- rock-salt SrO: LDA volume per atom 16.2 Å³ per atom [expt.: volume 17.01 Å³/atom (diffraction)]
- Ti2VCN2 (I4/mmm): r2SCAN resistivity–mean free path product in the basal plane 6.208 10⁻¹⁶ Ω m², product of resistivity and electron mean free path along the c direction 29.97 10⁻¹⁶ Ω m², Poisson's ratio νH in the Hill approximation 0.219, longitudinal acoustic velocity (polycrystalline average) 10.15 km/s, polycrystalline transverse sound velocity 6.089 km/s, Debye temperature ΘD from the average sound velocity 952.4 K